With r2SCAN, we obtain for PbMg2ZnSe4 (Pm) (on the lattice of PbCd2ZnSe4) a computed band gap of 1.51 eV.

Calculations on Ti$_2$Sr$_2$O$_5$ (No. 123) with HSE12s yield a density of states within about 0.2 eV of the Fermi level of 0.144 states/eV per atom, a shear modulus (Hill average) of 73.43 GPa, a Young's modulus (Hill average) of 189.9 GPa, an elastic constant C11 of 360.6 GPa, an elastic constant C12 of 134.7 GPa and an elastic constant C13 of 81.10 GPa.

Calculations on Li2RuBr6 (R-3) with rev-vdW-DF2 yield a net moment of 0.22 μB per atom.

Calculations on BiVF6 (R-3) with TASK yield a net moment of 0.25 μB per atom.

With evGW@r2SCAN, we obtain for Al$_2$In$_4$P$_3$Sb$_2$As (No. 146) (-2.25% biaxial strain in (10$\bar{1}$0), no Poisson relaxation) a computed smallest direct gap of 0.618 eV.

With PBEsol, we obtain for ZnRh$_4$Zr$_2$Sc (No. 166) a volume of 16.0 Å³ per atom.

Calculations on AcLaBa$_2$O$_4$I$_2$ (No. 38) with B3LYP yield an onset of strong absorption (10 per μm) of 5.928 eV, a reflectance at 589 nm of 10.72 %, a refractive index at 589 nm of 1.973, an extinction coefficient at 589 nm of 0.000, a refractive index at 193 nm of 2.881 and an extinction coefficient at 193 nm of 0.459.

With optB88-vdW, we obtain for corundum-type V2O3 (R-3c) a net moment of 0.77 μB per atom.

Calculations on cyclododecasulfur (S) with r2SCAN yield a computed band gap of 2.33 eV. When S (Fddd) is measured, the band gap is 2.6 eV (300 K).

With PBEsol+D3, we obtain for Tl$_4$Hg$_2$SeO (No. 10) (remark: doubtful: it includes the strain energy of another functional's geometry) an energy of formation of -0.25 eV per atom.

With MACE-MPA-0 (machine-learned potential), we obtain for UPSe (No. 129) a volume of 20.2 Å³ per atom. When it is measured, the volume is 21.30 Å³/atom (diffraction).

Calculations on Sc3RhCo2Ge3 (Amm2) with PBEsol+DMFT yield a largest lasting moment of a d shell in the paramagnet of 0.247 μB, a largest instantaneous moment of a d shell of 1.464 μB and a mass enhancement of the quasiparticles of 1.321.

Calculations on Mn2RuZnC (P4/mmm) with PBEsol (remark: not the ground state) yield a computed band gap of 0.00 eV.

With HSE06, we obtain for SnGaTi$_4$ (No. 187) a computed band gap of 0.00 eV.

Calculations on SbB$_3$P$_3$As (No. 8) with GFN1-xTB (tight binding) yield a computed band gap of 0.00 eV.

With GFN1-xTB (tight binding), we obtain for Nb$_2$PtSe$_6$ (No. 12) (biaxially strained by -1.6% in the (010) plane) a density of states within about 0.2 eV of the Fermi level of 0.449 states/eV per atom.

Calculations on double perovskite Sr2AlTaO6 (Fm-3m) with PBEsol (remark: doubtful) yield a hole mass (harmonic mean over directions) of 1.111 m_e.

Calculations on Fe$_3$MnN$_4$ (No. 7) with r2SCAN yield an energy relative to the I-42m order of -0.718 meV/atom.

Calculations on MoTiS$_2$Se$_2$ (No. 156) (under uniaxial strain of +3% in the [11$\bar{2}$0] direction) with LDA yield a volume of 18.9 Å³ per atom.

Calculations on CSe$_2$ (No. 136) with HISS yield a computed band gap of 3.51 eV.

With PBEsol, we obtain for tetragonal SrSnO3 (I4/mcm) (-3% biaxial strain in the (001) plane) a volume of 12.8 Å³ per atom. Experimentally, unstrained SrSnO3 (Pnma) has a volume of 13.13 Å³/atom (diffraction).

Calculations on Ca2Al3Ga5 (P2) with r2SCAN yield a density of states within about 0.2 eV of the Fermi level of 0.166 states/eV per atom.

With AM05, we obtain for rock salt KF a mean electron mass of 0.55 electron masses.

With LDA, we obtain for Al$_5$N$_4$As (No. 166) an energy of formation of -1.30 eV per atom.

With PET-MAD-S 1.6 (machine-learned potential), we obtain for Y$_4$CSeS (No. 74) an energy of formation of -1.43 eV per atom.

With r2SCAN+D3(BJ), we obtain for AgSe$_2$Br$_6$ (No. 2) (at p = 1 GPa) a density of states within about 0.2 eV of the Fermi level of 0.370 states/eV per atom.

Calculations on SnSi3C2Ge2 (Cm) (at 3 GPa) with WC yield a volume of 15.8 Å³ per atom.

With r2SCAN, we obtain for BeHgZnCdS4 (Cm) a hole mass (harmonic mean over directions) of 0.403 m_e.

With r2SCAN, we obtain for Sr4Ga2C (I41/amd) a density of states within about 0.4 eV of the Fermi level of 0.876 states/eV per atom.

With PBEsol, we obtain for V$_2$ScB$_6$ (No. 191) (P6/mmm-ordered, unlike-pair fraction 42%) an elastic constant C33 of 449.0 GPa, an elastic constant C44 of 252.6 GPa, a highest zone-centre vibration of the computed cell of 951.9 cm⁻¹, an energy relative to the P6/mmm order with 50% unlike pairs of -13.86 meV/atom, a Poisson's ratio (Hill average) of 0.136 and a longitudinal speed of sound in a polycrystal of 11.23 km/s.

With PBEsol, we obtain for InTlPt$_4$Hf$_4$Sb$_2$ (No. 82) an energy of formation of -0.86 eV per atom.

With r2SCAN, we obtain for SnInCu (No. 216) (under uniaxial strain of -1% in the [100] direction) a density of 7.700 g/cm³, a mean distance to the nearest neighbour of 2.743 Å, a shortest distance from Cu to its first shell of neighbours of 2.742 Å and a longest distance from Cu to its first shell of neighbours of 2.759 Å.